When ScIn3Te4 in I-42m is calculated with PBEsol (remark: doubtful: it includes the strain energy of another functional's geometry), the ΔEf is -0.45 eV per atom.

We ran WC on Pb₄Se₃S in No. 221 and found that its elastic Debye temperature θD is 212.8 K.

We ran PBEsol on PbSn in No. 166 and found that its ΔEf is 0.00 eV per atom.

When Al₅P₃Sb₂ in No. 119 is calculated with PBE, the CBM effective mass is 0.25 m0.

When SnSi₃ in No. 115 is calculated with PBE, the a-axis lattice constant is 4.059 Å and the lattice parameter c is 5.795 Å.

When a two-dimensional (2D) nanosheet of SnGeSb₄Se₈ in No. 8 (1 layer) is calculated with PET-OMAD-S+D3(BJ) (machine-learned potential), the cleaving energy is 0.68 J m⁻².

We ran MACE-MPA-0 (machine-learned potential) on an I_Se center (site 1 of 3) in InGa₃Se₃S in No. 156 (1 in 12) (remark: doubtful: it includes the strain energy of another functional's geometry) and found that its substitution energy is 0.58 eV.

When a neutral C-on-N antisite in Zr3CN in R3c (30-atom cell) is calculated with r²SCAN, the density of states within about 0.4 eV of the Fermi energy is 0.591 states/eV per atom.

We ran PBE on the (010) surface of MnFe₂ in No. 65 (8.0 Å film) and found that its magnetic moment per atom is 2.02 μ_B/atom.

We ran PET-MAD-S 1.6 (machine-learned potential) on Hg₂Zn₃S₄Se in No. 44 and found that its G_VRH is 21.49 GPa, its aggregate Young's modulus Y (VRH) is 57.99 GPa, its VRH Poisson's ratio is 0.349, its polycrystalline longitudinal sound velocity is 3.966 km s⁻¹, its transverse wave speed cT in a polycrystalline solid is 1.908 km s⁻¹ and its elastic Debye temperature θD is 225.8 K.

When a Sn_Ta center (site 2 of 2) in Ta₂Nb₄C₃ in No. 8 (1 in 6) is calculated with PBE, the density of states within about 0.4 eV of the Fermi energy is 0.400 states/eV per atom.

We ran PET-OMat-S (machine-learned potential) on a neutral La vacancy in LaNiSi in I41md (30-atom cell, from the pure elements) and found that its ΔEf is 3.93 eV.

When Al3Ga3P2As3Sb in Cm is calculated with r²SCAN, the average nearest-neighbor distance around Ga (CN = 4) is 2.461 Å and the average nearest-neighbor distance around Al (CN = 4) is 2.463 Å.

When the (010) surface of H-LaBO₃ (7.7 Å film) is calculated with PBE0@PBE, the valence band maximum below the vacuum level is 7.88 eV.

When an Al_In center (site 4 of 4) in In₄P₃As in No. 160 (1 in 16) is calculated with r²SCAN, the calculated largest gap near EF is 0.772 eV and the calculated HOMO-LUMO gap is 0.772 eV.

When In₂AlGaS₆ in No. 146 is calculated with PBE+D3, the CBM effective mass is 0.10 m0.

We ran TPSS on the (11-20) surface of Ag₂BrI in No. 160 (8.9 Å film) and found that its valence band maximum below the vacuum level is 5.91 eV.

We ran PBE on an Al_Sc center in zinc-blende ScN in No. 216 (1 in 16) and found that its calculated largest gap near EF is 2.308 eV and its calculated HOMO-LUMO gap is 2.308 eV. Measurements on undoped ScN (Fm-3m) find a band gap of 0.9 eV.

We ran LDA on Cd substituting for Ga (site 3 of 4) in Ga4SeS3 in P3m1 (1 in 16) (remark: doubtful: the moment doesn't fit the electron count, so bands are partly filled on this k-mesh) and found that its net spin magnetization integrated over the cell is 0.556 Bohr magnetons and its highest spin magnetic moment among all atomic sites is 0.035 Bohr magnetons.

We ran HSE06@PBE on the (100) surface of ZrO₂ in No. 29 (7.9 Å film) and found that its valence band maximum below the vacuum level is 8.54 eV.

We ran LDA+U on NiTiO₂Br₂ in No. 25 (remark: doubtful) and found that its CBM effective mass is 3.84 m0.

When trigonal BaSi2 in P-3m1 is calculated with r²SCAN, the density of states within about 0.4 eV of the Fermi energy is 0.307 states/eV per atom.

When ZnSb₂ in No. 205 is calculated with PBE+rVV10L (remark: doubtful: it includes the strain energy of another functional's geometry), the ΔEf is 0.15 eV per atom.

When TiAsCl in No. 156 is calculated with r2SCAN+rVV10, the lowest zone-center optical phonon frequency (negative if imaginary) is 131.6 cm⁻¹.

We ran LDA on MnFeCo₂ in No. 99 (remark: doubtful: it includes the strain energy of another functional's geometry) and found that its ΔEf is 0.00 eV per atom.

When a neutral V_Sn center (site 2 of 3) in SnSiC₂ in No. 156 (36-atom cell) is calculated with PBE (remark: doubtful: the moment doesn't fit the electron count, so bands are partly filled on this k-mesh), the net spin magnetization integrated over the cell is 2.247 Bohr magnetons and the highest spin magnetic moment among all atomic sites is 0.209 Bohr magnetons.

When a Ta_Hf center in HfTiTe₄ in No. 164 (1 in 4) is calculated with PBE (remark: doubtful: it includes the strain energy of another functional's geometry), the substitution energy is 1.77 eV.

We ran PBE on a (001) film of TiC (about 9 Å thick, with Mo for the outermost Ti) and found that its work function φ is 3.87 eV.

When the (0001) surface of ilmenite NiTiO₃ (4.5 Å film) is calculated with rigid-ion Morse (force field), the γ_surf is 2.41 J m⁻².

When Na substituting for K in Rb2KAlF6 in Fm-3m (1 in 4) is calculated with PBEsol, the a-axis lattice constant is 8.575 Å, the mean dopant–neighbour distance over the 6 closest atoms is 2.418 Å and the relative change in volume per atom is -2.752 %.

We ran PBE on orthorhombic PdSi and found that its a-axis lattice constant is 5.650 Å, its b-axis lattice constant is 3.434 Å and its lattice parameter c is 6.204 Å. Experimentally, it has a = 5.65, b = 3.4, c = 6.15 Å (powder, X-ray diffraction, on the paper's own axes).

When BN in No. 187 is calculated with rev-vdW-DF2, the a-axis lattice constant is 2.512 Å, the lattice parameter c is 6.521 Å, the mass density is 2.312 g/cc, the average nearest-neighbor distance ⟨dNN⟩ is 1.450 Å and the average interlayer spacing is 3.260 Å. Experiment gives BN (P-6m2) a = 2.504, c = 6.661 Å (α, hexagonal). Experiment gives BN (cubic (cBN), F-43m) a density of 3.43 g/cm³ (293 K).